DFT (LDA) predicts that Al6NP4As in P3m1 has a calculated direct gap Eg,dir of 0.222 eV.
GW (G0W0@r2SCAN) gives Ga4AlInN6 in Cmmm (+1.6% strain along [001], no Poisson relaxation) a calculated direct gap Eg,dir of 2.518 eV.
AK13 gives MgZn5S4Se2 in P3m1 (at 1 GPa) a calculated direct gap Eg,dir of 3.115 eV.
DFT-HSE06 gives Cs2Ag2HfSe4 in C222 a calculated direct gap Eg,dir of 3.265 eV.
CAM-B3LYP predicts that C10H9BrN2O in P-1 has a calculated direct gap Eg,dir of 6.906 eV.
DFT-HSE06 predicts that ordered CdS0.5Se0.5 in R3m has a calculated direct gap Eg,dir of 0.632 eV.
mBEEF gives K2NiF4-type Ca2GeO4 in I4/mmm (+1.5% uniaxial strain along [110]) a calculated direct gap Eg,dir of 4.333 eV.
HSE12 predicts that PtN2O2 in R-3m has a calculated direct gap Eg,dir of 4.443 eV.
HSE12s gives Y2TeO6 in I-42m a calculated direct gap Eg,dir of 4.591 eV.
DFT-r2SCAN predicts that ordered Sn0.25Ge0.75S0.5Te0.25Se0.25 in Cm (at 0.5 GPa) (remark: doubtful: the gap is so narrow that the bands may be crossed or inverted) has a calculated direct gap Eg,dir of 0.201 eV.
HSEsol predicts that MgSnO2 in Imma has a calculated direct gap Eg,dir of 2.648 eV.
r2SCANh gives stannite Cu2ZnGeTe4 (remark: doubtful) a calculated direct gap Eg,dir of 0.432 eV.
Experiment gives unstrained GeBi2Te4 (R-3m) a band gap of 0.18 eV. DSH gives GeBi2Te4 in R-3m (-1% isotropic strain within the (10-10) plane) a calculated direct gap Eg,dir of 0.781 eV.
HSEsol predicts that C2N2 in Pbca has a calculated direct gap Eg,dir of 6.221 eV.
M08-SO gives ordered Zr0.5Ti0.5S2 in P2/m (under biaxial strain of +3% in the (100) plane, other dimensions fixed) a calculated direct gap Eg,dir of 3.982 eV.
HSEsol gives KLaTi2O6 in Amm2 a calculated direct gap Eg,dir of 3.501 eV.
DFT-r2SCAN predicts that Ba2ZnAsBi in P2_1/m (-3% isotropic strain within the (010) plane) has a calculated direct gap Eg,dir of 0.405 eV.
Measurements on SnO2 (P42/mnm) find a band gap of 3.5 eV (n-type electrode). vdW-DF3-opt1 predicts that SnO2 in Pbca has a calculated direct gap Eg,dir of 1.112 eV.
HSE06+D3 gives C6H16B2Cl4N2 in P-1 (+3% isotropic strain within the (001) plane) a calculated direct gap Eg,dir of 7.485 eV.
HSE06+D3 predicts that SbAs3Se6 in P2_1/m has a calculated direct gap Eg,dir of 1.145 eV.
DFT-PBEsol predicts that InGaSe2 in P42/m has a calculated direct gap Eg,dir of 1.366 eV.
B3LYP gives Na3Cu3P2Se2S6 in P1 a calculated direct gap Eg,dir of 3.299 eV.
As measured, unstrained Cu2ZnSnSe4 (I-4) has a band gap of 1.0 eV. DFT-HSE06 gives kesterite Cu2ZnSnSe4 in I-4 (+0.75% isotropic strain within the (110) plane) a calculated direct gap Eg,dir of 0.763 eV.
DFT-r2SCAN gives Ga2B3N5 in Cm (-1.5% isotropic strain within the (010) plane) a calculated direct gap Eg,dir of 4.381 eV.